Formula, Symmetry, System, Method, Remark, Result, experiment
rock-salt strontium sulphide(001) surface, -, 8.9 Å thick, GGA-PBEsol, -, E_vac − E_VBM 4.52 eV, -
trigonal GaBN2, "P3m1, #156", "V_N[0] center (next to 3 B and 1 Ga), 36-atom host supercell, chemical potentials taken from the elemental phases", PET-OMat-S (machine-learned potential), -, energy of formation 2.76 eV, -
monoclinic CaZnHf2O4F4, "Cm, #8", -, GGA-PBEsol, -, Ca–neighbour distance averaged over the 8 closest atoms 2.401 Å; Zn–neighbour distance averaged over the 8 closest atoms 2.360 Å, -
α-elemental iron, -, -, EAM (force field), -, atomic volume 11.6 A^3/atom, "volume 11.78 Å³/atom (298 K, diffraction)"
nickel monoaluminide, -, "film with its surfaces parallel to the (11-20) planes, slab thickness ca. 8 Å, Miller indices {110} in the underlying cubic lattice, Ga substitution at the outermost Al positions", GGA-PBEsol, -, work function 4.33 eV, -
HfTaN2, P-6m2, "(11-20) surface, 7.6 Å film", GGA-PBE, -, surface energy 2.34 J m-2, -
Fe2O3, R-3c, "(0001) surface, 6.6 Å film", AM05, -, work function 3.88 eV, "work function 5.4 eV (α, single crystal, (0001) face, polished and annealed)"
cubic MoCoSi, "F-43m, #216", "V_Si[0] center, 24 atoms per supercell", GGA-PBE, doubtful, density of electronic states g(E) within roughly 0.4 eV on either side of the Fermi level 0.725 states/eV per atom, -
orthorhombic antimony(III) selenide, "Pnma, #62", "2D form, number of layers: 3", r2SCAN+rVV10, -, computed energy gap 0.94 eV, "bulk Sb2Se3 (orthorhombic, Pnma): band gap 1.2 eV"
cubic MnZn, "Pm-3m, #221", -, GGA-PBE, -, density of electronic states g(E) within roughly 0.2 eV on either side of the Fermi level 0.494 states/eV per atom; ⟨v_F⟩ 3.122 10⁵ m/s; near-E_F spin polarization -52.75 %; highest spin magnetic moment among all atomic sites 2.790 μB, "Mn0.50Zn0.50 (alloy, β1, CsCl type, Pm-3m): ordered moment 3.4 μB (for Mn, canted, total Mn moment, neutron diffraction)"
α-cristobalite-like carbon dioxide(001) surface, -, 4.2 Å thick, BLYP, -, E_vac − E_VBM 8.97 eV, -
orthorhombic RuNbO4(100) surface, "Cmmm, #65", 9.7 Å thick, GGA-PBEsol, -, density of electronic states g(E) within roughly 0.2 eV on either side of the Fermi level 0.808 states/eV per atom, -
monoclinic magnesium metasilicate(100) surface, "C2/m, #12", 10.3 Å thick, rigid-ion Morse (force field), -, surface energy 1.23 J m-2, -
rhombohedral gadolinium(III) oxide, "R-3c, #167", -, rigid-ion Morse (force field), -, atomic volume 15.3 A^3/atom, Gd2O3 (Ia-3): volume 15.70 Å³/atom (diffraction)
chalcopyrite copper indium selenide(110) surface, "I-42d, #122", 6.1 Å thick, DFT-LDA, doubtful: it includes the strain energy of another functional's geometry, surface energy 0.57 J m-2, -
2H-carborundum(11-20) surface, "P63mc, #186", 7.7 Å layer with hydrogen surface passivation, GGA-PBE, -, computed energy gap 3.06 eV, "bulk SiC (2H, P63mc): band gap 3.3 eV (indirect)"
rhombohedral InGaSeTe, "R3m, #160", "2D form, number of layers: 3", GLLB-SC, -, computed energy gap 0.49 eV, -
rock-salt magnesium selenide(001) surface, -, 16.3 Å thick, revPBE, -, electron affinity 3.28 eV, -
CoNiSi4, I41/amd, -, DFT-LDA, doubtful: it includes the strain energy of another functional's geometry, formation energy from the elements -0.49 eV per atom, -
rhombohedral sodium bismuth disulfide(11-20) surface, "R-3m, #166", 6.0 Å thick, r²SCAN, -, electron affinity 3.92 eV, -
orthorhombic BaCaZr2O6(100) surface, "Imm2, #44", 11.7 Å thick, DFT-LDA, doubtful: it includes the strain energy of another functional's geometry, surface energy 1.27 J m-2, -
hexagonal-diamond Ge, P63/mmc, "(11-20) surface, 4.0 Å film, hydrogen-capped", PBEsol+D3(BJ), -, computed smallest valence-to-conduction band gap at the same k-point 3.269 eV, -
MgZn4O5, C2/m, "(100) surface, 8.7 Å film", GGA-PBEsol, -, computed energy gap 0.00 eV, "Zn0.8Mg0.2O (alloy, wurtzite, P63mc): optical gap 3.75 eV (film, 300 K, nominal composition, Mg fraction 0.1725 by EDX, Tauc plot of absorption)"
orthorhombic Bi2Se2S, "Pnma, #62", -, GGA-PBEsol, -, formation energy from the elements -0.37 eV per atom, -
ZnO, P42/mnm, "(100) surface, 8.3 Å film", GGA-PBEsol, -, E_vac − E_VBM 5.66 eV, ZnO (P63mc): ionisation energy 8 eV (approximate)
rhombohedral ordered PbS0.5Se0.5(11-20) surface, "R-3m, #166", 4.2 Å thick, GGA-PBEsol, -, average nearest-neighbor distance 2.724 Å; separation of the film's two opposite outermost atomic planes 2.001 Å; minimum interatomic distance 2.692 Å, -
vanadium monophosphide, -, "film with its surfaces parallel to the (10-10) planes, about 8 Å thick, with sulfur in place of the outermost phosphorus", GGA-PBEsol, doubtful, magnetic moment 0.11 Bohr magnetons per atom, -
SrSi2, I41/amd, "(110) surface, 4.6 Å film", vdW-DF-cx, -, density of electronic states g(E) within roughly 0.2 eV on either side of the Fermi level 0.334 states/eV per atom, -
triclinic In3Al2P4Sb, "P1, #1", "V_In[0] center (next to 4 P), 30 atoms per supercell", GGA-PBEsol, doubtful, M_tot per cell 0.329 μB; highest spin magnetic moment among all atomic sites 0.051 μB, -
trigonal B2AlAsSb2, "P3m1, #156", "Ge_As center, 1 out of 4", r²SCAN, doubtful: it includes the strain energy of another functional's geometry, ΔE_sub 1.40 eV, -
orthorhombic CoNiSi2(110) surface, "Pmm2, #25", 6.6 Å thick, DFT-LDA, doubtful: it includes the strain energy of another functional's geometry, surface energy 1.62 J m-2, -
orthorhombic MoFe(010) surface, "Cmme, #67", 4.2 Å thick, GGA-PBEsol, -, computed energy gap 0.00 eV, -